Calculated properties

With r²SCAN, we obtain for an AgCu3(100) slab (P4/nmm) (5.5 Å thick layer) a mean distance to the nearest neighbour of 2.497 Å, a distance between the film's outermost nuclei of 4.829 Å and a shortest distance between two atoms of 2.433 Å.

Calculations on Fe3Ga2 (R-3m) with PBEsol+DMFT yield a largest lasting moment of a d shell in the paramagnet of 1.511 μB, a largest instantaneous moment of a d shell of 2.204 μB and a mass enhancement of the quasiparticles of 3.854.

With r²SCAN, we obtain for a TaSi2C3(100) slab (I-4m2) (6.3 Å thick layer) a mean distance to the nearest neighbour of 1.886 Å, a distance between the film's outermost nuclei of 5.643 Å and a shortest distance between two atoms of 1.790 Å.

With r²SCAN, we obtain for alpha-Sr2VO4 (I4/mmm) a lattice constant a of 3.804 Å, a lattice constant c of 12.71 Å, a density of 5.240 g/cm³, a mean distance to the nearest neighbour of 2.100 Å and a mean distance from Sr to its 9 nearest neighbours of 2.656 Å. Measurements on it find a = 3.837, c = 12.543 Å (powder, 280 K, high-resolution synchrotron XRD).

Calculations on SrH2PbO2Br2 (Cm) with PBEsol yield a mean electron effective mass of 0.53 electron masses.

Calculations on P substituting for Te in Li8N2Te (I41md) (1 in 4) with r²SCAN yield a lattice constant a of 7.099 Å, a lattice constant c of 10.09 Å, a mean distance from the doped site to its 12 nearest neighbours of 2.814 Å and a change in volume per atom of -2.834 %.

Calculations on the (110) surface of CdF2 (P42/mnm) (7.2 Å film) with HSEsol+SOC yield an ionization potential of 9.64 eV. Experiment gives CdF2 (Fm-3m) an ionisation energy of 11.7 eV (photoemission threshold, UPS).

Calculations on a HfZrAg(110) slab (I4mm) (9.0 Å thick layer) with r²SCAN yield a work function of 3.77 eV.

Calculations on a neutral Ca vacancy defect in CaZnIn (Pnma) (24 atoms per supercell) with r²SCAN yield a mean outward shift of the defect site's first shell of neighbours of -0.029 Å and a largest shift of a host atom of 0.152 Å.

Calculations on CaTaNO2 (Pmc21) with r²SCAN yield a shear modulus (Hill average) of 90.02 GPa, a Young's modulus (Hill average) of 227.3 GPa, a Poisson's ratio (Hill average) of 0.263, a longitudinal speed of sound in a polycrystal of 6.316 km/s, a transverse speed of sound in a polycrystal of 3.583 km/s and an elastic Debye temperature of 509.0 K.

With PBEsol, we obtain for AuCoO2 (R-3m) (remark: doubtful: the gap is so narrow that the bands may be crossed or inverted) a calculated smallest direct gap of 0.569 eV.

Calculations on a thin (001)-oriented layer of Li2CuSn2 (thickness of about 10 Å, with substitution of the outermost Li by Ag) with PBEsol (remark: doubtful) yield a density of states within about 0.2 eV of the Fermi level of 0.409 states/eV per atom.

Calculations on Bi2SOTe (I-4m2) with r²SCAN yield a density of 8.177 g/cm³, a mean distance to the nearest neighbour of 2.769 Å, a mean distance from O to its 4 nearest neighbours of 2.572 Å and a mean distance from S to its 4 nearest neighbours of 2.572 Å.

Calculations on Sc substituting for Ge in α-cristobalite GeO2 (P41212) (1 in 8) with PBEsol (remark: doubtful: this method may have relaxed the cell to another structure than the given one) yield a largest spin moment on one atom of 0.195 μB.

With PBEsol, we obtain for a Cd4AsSe2I(100) slab (I-42m) (9.3 Å thick layer) an electron affinity of 3.97 eV.

Calculations on Y6As4PBi (C2/m) with HSE06 yield a density of states within about 0.4 eV of the Fermi level of 0.081 states/eV per atom.